First-principles data

## a-AlN in contact with InGaAs2
r2SCAN meta-GGA results
remark: a learned potential made the glass; this method failed its lab check
gate insulator density ρ_ins: 2.978 g/cm3
insulator ε∞: 4.407

## rhombohedral LaAlO3 (R-3c), vacancy of Al next to a vacancy of O
HSE06 hybrid DFT results
remark: the host may rearrange around v_Al–v_O(+2); the host may rearrange around v_Al–v_O(+1); a level of v_Al–v_O may be missing
(1+/2+) defect level above the top of the valence band: 0.94 eV
(1+/2+) defect level below the bottom of the conduction band: 4.52 eV

## P63/mmc Ta4AlC3(0001) on I4/mcm TlInSe2(100)
r2SCAN+rVV10 with HSE06 band edges results
remark: this method failed a lab check: a barrier's change between two metals on one substrate
n-SBH: 0.23 eV

## NpNCl (R-3m, no. 166)
r2SCAN+rVV10 results
E_coh: 5.69 eV/atom
D_calc: 8.02 g/cm3

## CaLa2TiO6 (P2_1/c, no. 14)
r2SCAN meta-GGA results
polaron-renormalized electron effective mass: 6.1 m₀

## BaAgBe2Cl8 (R-3, no. 148)
HSE06 hybrid DFT results
calculated band-gap energy: 0.65 eV

## YbIrGe3 (I4mm, no. 107)
r2SCAN meta-GGA results
Ir-site Vzz: -4.91 ×10²¹ V/m²
Ir-site field-gradient asymmetry parameter: 0.00
modulus of the iridium nuclear quadrupole coupling e²Qq/h: 96.9 MHz
highest nuclear quadrupole resonance frequency of iridium: 48.4 MHz

## ScAu (P2_1/m, no. 11)
r2SCAN meta-GGA results
modulus of the gold nuclear quadrupole coupling e²Qq/h: 325 MHz
highest nuclear quadrupole resonance frequency of gold: 162 MHz

## Pb4V2O4(Se2O5)(SeO3)4 (Fdd2, no. 43), r²SCAN-relaxed geometry
G0W0 from r2SCAN, plus r2SCAN's shift by spin-orbit coupling results
calculated band-gap energy: 4.13 eV

## rhombohedral germanium(II) telluride
r2SCAN+rVV10 results
per-axis rms displacement of Ge atoms from equilibrium at 0 K: 0.049 Å
per-axis rms displacement of Te atoms from equilibrium at 0 K: 0.040 Å

## ZrPd2Au (Pmmn), 197Au Mössbauer spectrum
r2SCAN meta-GGA results
gold quadrupole splitting Δ: 2.77 mm/s
Au-site Vzz: 25.6 ×10²¹ V/m²
Au-site field-gradient asymmetry parameter: 0.34

## PbS (110) (Fm-3m)/BaTe2 (101) (I4/mcm) interface
r2SCAN+rVV10 with HSE06 band edges results
remark: this method missed its lab check
VBO (PbS − BaTe2): 0.05 eV
CBO (PbS − BaTe2): -0.70 eV

## HgScI3 (C2/m, no. 12)
r2SCAN+rVV10 results
Hg-site Vzz: 2.07 ×10²¹ V/m²
Hg-site field-gradient asymmetry parameter: 0.16
modulus of the mercury nuclear quadrupole coupling e²Qq/h: 19.4 MHz
highest nuclear quadrupole resonance frequency of mercury: 9.73 MHz

## V2RhPtH (P4/mmm)
r2SCAN meta-GGA results
Pt-site Vzz: -0.42 ×10²¹ V/m²
Pt-site field-gradient asymmetry parameter: 0.00

## Ca2Zr3O8 (C2/m, no. 12), Nb_Zr, lattice site 4h, frac. coords 0 0.26 0.5, in the growth limit where the defect forms most readily
r2SCAN with HSE06 band edges results
formation energy at the VBM for charge state +1: -3.88 eV
formation energy at the VBM for charge state 0: 0.51 eV
formation energy at the VBM for charge state -1: 5.35 eV
formation energy at the VBM for charge state -2: 10.69 eV
formation energy at the VBM for charge state -3: 16.71 eV

## LaNiIr (Imma, no. 74), Ir-193 Mossbauer data
r2SCAN meta-GGA results
iridium quadrupole splitting Δ: -4.62 mm/s
Ir-site Vzz: -29.5 ×10²¹ V/m²
Ir-site field-gradient asymmetry parameter: 0.29

## La3Au2Zn3 (Cmcm), 197Au Mössbauer spectrum
r2SCAN meta-GGA results
gold quadrupole splitting Δ: 3.64 mm/s
Au-site Vzz: 33.1 ×10²¹ V/m²
Au-site field-gradient asymmetry parameter: 0.48

## chalcopyrite AGS (I-42d, no. 122), r²SCAN-relaxed geometry
G0W0 from HSE06 results
calculated band-gap energy: 2.85 eV
lab value: band gap 2.7 eV (77 K, photoluminescence excitation)

## C14H18CdO12S2 (P-1, no. 2), holes in the valence band
r2SCAN + SOC results
remark: The holes are so heavy that they may hop rather than move in bands, which the calculation assumes
peak thermoelectric power factor per relaxation time at 300 K: 5.0 ×10¹⁰ W/(m K² s)

## CdS (110) (F-43m) on a CdSe (110) (F-43m) substrate
r2SCAN+rVV10 results
interface dipole: -0.01 eV

## Ge4SeS3 (P-1, no. 2)
r2SCAN + SOC results
remark: The undoped crystal's own electrons and holes change the coefficient by 10 μV/K or more up to 10¹⁸ per cm³ at 900 K, and the second set's often at heavier doping and lower temperature too. Those values hang on the gap, and on giving electrons and holes the same relaxation time. r2SCAN usually makes a gap too narrow. HSE06 gives these bands a gap of 1.60 eV
intrinsic S at T = 600 K along the principal axis with the smallest σ: -347 μV K⁻¹

## Ca2NiOsO6 (P2_1/c, no. 14), Os-189 Mossbauer data
r2SCAN meta-GGA results
e²qQ for Os: 16.85 mm/s
Os-site Vzz: 23.7 ×10²¹ V/m²
Os-site field-gradient asymmetry parameter: 0.22

## magnesium ultraphosphate (MgP4O11) (P2_1/c, no. 14), n-type carriers
r2SCAN + SOC results
peak thermoelectric power factor per relaxation time at 300 K: 3.2 ×10¹⁰ W/(m K² s)
peak thermoelectric power factor per relaxation time at 600 K: 8.5 ×10¹⁰ W/(m K² s)
peak thermoelectric power factor per relaxation time at 900 K: 14 ×10¹⁰ W/(m K² s)

## TiV2Ru3 (P4/mmm, no. 123)
r2SCAN meta-GGA results
Fermi-level DOS projected onto Ti 3d orbitals (per eV per Ti atom): 0.44
Fermi-level DOS projected onto V 3d orbitals (per eV per V atom): 1.24
Fermi-level DOS projected onto Ru 4d orbitals (per eV per Ru atom): 0.35